Task: estimate the PET-OMat-S (machine-learned potential) result for Ti3HfCN3 (R3m) (remark: without LO-TO splitting).
Answer: highest-frequency Γ mode without LO–TO splitting 656 1/cm

Q: What does PBEsol give for KFe2As2 (I4/mmm) (uniaxial strain ∥ [100]: -1%)?
A: The net spin moment is 0.28 μB/atom.

Q: What does PET-OMAD-S (machine-learned potential) give for K2CuAs (Cmcm)?
A: The lowest optical-branch frequency at the BZ center (negative for an imaginary mode) is 53.27 1/cm.

Task: estimate the PBE+U result for Gd5Re2C7 (Cmmm).
Answer: E_f -0.27 eV per atom

Q: What does PBEsol give for Mg2TiO4 (Fd-3m) (fixed Mg2SiO4 cell)?
A: The calculated direct gap Eg,dir is 4.811 eV.

Task: estimate the PBEsol result for BaAg2Ga (R-3m) (+1% biaxial strain parallel to (0001)).
Answer: unit-cell parameter a 4.613 Å, unit-cell parameter c 16.94 Å, crystallographic density Dx 6.745 g cm⁻³, average nearest-neighbour interatomic distance 2.854 Å, minimum first-shell distance around Ag 2.706 Å and d_max from Ag to its first coordination shell 2.829 Å

Q: What does PBEsol give for PdTe2 (Pa-3) (remark: without LO-TO splitting)?
A: The highest-frequency Γ mode without LO–TO splitting is 170 1/cm.

Task: estimate the r2SCAN result for AgSbSe2 (R-3m) (remark: doubtful).
Answer: electronic density of states near the Fermi level (within about 0.2 eV) 0.058 states/eV per atom

Task: estimate the PBEsol result for HfNiGeSi (Pmn21) (+2.4% biaxial strain in the (010) plane).
Answer: V/N 15.0 Å^3/atom

Q: What does PBEsol give for NbBSi2 (R3m)?
A: The electronic density of states near the Fermi level (within about 0.2 eV) is 0.413 states/eV per atom and the mean magnitude of the group velocity on the Fermi surface is 5.321 10⁵ m/s.

Task: estimate the PBEsol result for FeBiI (Pmn21).
Answer: V/N 23.7 Å^3/atom

Q: What does PBEsol give for Tl3AsO3 (R3m)?
A: The lowest optical-branch frequency at the BZ center (negative for an imaginary mode) is 16.02 1/cm, the one-third of the trace of the high-frequency dielectric tensor is 7.839 and the polarization-averaged long-wavelength refractive index is 2.800.

Q: What does r2SCAN+rVV10 give for B2NP (P-6m2) (external pressure of 6 GPa)?
A: The effective mass of electrons is 0.11 mₑ.

Task: estimate the PET-OMat-S (machine-learned potential) result for spinel MgSc2Se4 (Fd-3m).
Answer: E_f -1.57 eV per atom

Task: estimate the GFN1-xTB (tight binding) result for Ga3AlP3Sb (P3m1) (-1.5% biaxial strain parallel to (10-10)).
Answer: energy difference ΔE with respect to the unstrained lattice 4.194 meV/atom and direction-averaged in-plane stress σip (positive for tension) -2.001 GPa

Task: estimate the r2SCAN result for InF3 (R-3c) (external pressure of 4 GPa).
Answer: unit-cell parameter a 4.964 Å, unit-cell parameter c 14.77 Å, crystallographic density Dx 5.430 g cm⁻³, average nearest-neighbour interatomic distance 2.070 Å, minimum first-shell distance around F 2.070 Å and d_max from F to its first coordination shell 2.070 Å
Experimentally, InF3 (R-3c) at ambient pressure has a = 5.41, c = 14.377 Å (diffraction). Experimentally, InF3 (hexagonal, R-3c) at ambient pressure has a density of 4.39 g/cm³ (298 K).

Q: What does PBE+D3(BJ) give for Sn4SiSe10 (P-3m1)?
A: The crystallographic density Dx is 5.831 g cm⁻³, the average nearest-neighbour interatomic distance is 2.678 Å, the unit-cell parameter a is 3.761 Å, the unit-cell parameter c is 30.05 Å and the average Si-site bond length (6 nearest neighbors) is 2.565 Å.

Task: estimate the PET-OMat-S (machine-learned potential) result for VCoSi (P-62m).
Answer: V/N 12.1 Å^3/atom
Experimentally, VCoSi (Pnma) has a volume of 12.23 Å³/atom (293 K, diffraction).

Q: What does GFN1-xTB (tight binding) give for zinc-blende InP?
A: The V/N is 26.7 Å^3/atom.
When it is measured, the volume is 25.27 Å³/atom (diffraction).

Q: What does SevenNet-l3i5 (machine-learned potential) give for Ba2HfSnSe6 (P-3m1)?
A: The lowest optical-branch frequency at the BZ center (negative for an imaginary mode) is -45.42 1/cm.

Q: What does SevenNet-l3i5 (machine-learned potential) give for AuCuV2Se4 (P-6m2) (external pressure of 10 GPa)?
A: The V/N is 16.7 Å^3/atom.

Task: estimate the PET-MAD-S 1.6 (machine-learned potential) result for AlCu (C2/m) (remark: doubtful: it relaxed to a cell whose proportions differ from the given one's by over 8%).
Answer: V/N 13.1 Å^3/atom

Task: estimate the LDA result for Li3Cr2Zn3 (P4mm) (+0.5% biaxial strain parallel to (001)).
Answer: electronic density of states near the Fermi level (within about 0.2 eV) 0.537 states/eV per atom, spin polarization near the Fermi level -17.90 % and largest atomic spin magnetic moment 3.785 μB

Q: What does PBEsol give for cubic perovskite CsCdF3 (Pm-3m)?
A: The effective mass of electrons is 0.40 mₑ.